Cs3BiCl6 (C2/c): calculated and measured properties

### Volume
| source | value | notes |
|---|---|---|
| r2SCAN+rVV10 | 35.08 Å³/atom | calculated |
| lab | 36.04 Å³/atom | diffraction |

### Density
| source | value | notes |
|---|---|---|
| r2SCAN+rVV10 | 3.88 g/cm³ | calculated |
| lab | 3.64 g/cm³ | 298 K |